[PBE] cesium selenide (Cs2Se) [Fm-3m]: density = 3.72 g/cm³, energy above competing phases = -176 meV/atom, cohesive energy = 2.43 eV/atom; vs observed: Cs2Se (phase not stated): density 4.39 g/cm³ (pycnometric), cohesive energy 2.85 eV per atom (heats of formation)
[PBE] Na2NiO3 [C2/m]: density = 4.04 g/cm³, energy above competing phases = -35 meV/atom, cohesive energy = 3.87 eV/atom
[r2SCAN] MgZn2-type YbMg2: energy of formation = -0.13 eV/atom; vs observed: formation enthalpy -40.49 kJ/mol (high-temperature drop calorimetry)
[a study of an altermagnet's splitting in HSE06 (with r2SCAN's k-mesh correction)] CuNiO(SO4) [C2/c] (remark: from a coarse k-mesh): mean altermagnetic splitting in HSE06 = 0.117 eV
[PBE] Cs2HgTe2 [I4/mmm], spin-restricted: energy of formation = -0.80 eV/atom
[PBE] Ba2CdTeO6 [Fm-3m]: calculated least direct gap = 0.84 eV; vs observed: Ba2CdTeO6 (I4/m): band gap 3.3 eV (powder, diffuse reflectance)
[PBE] distorted rutile chromium(II) fluoride: density = 3.57 g/cm³, cohesive energy = 4.36 eV/atom; vs observed: density 3.79 g/cm³ (monoclinic), cohesive energy 4.75 eV per atom (heats of formation)
[the free ion's multiplets] Sm2MgSi2 [P4/mbm]: free f ion's effective moment at 300 K = 1.6 μB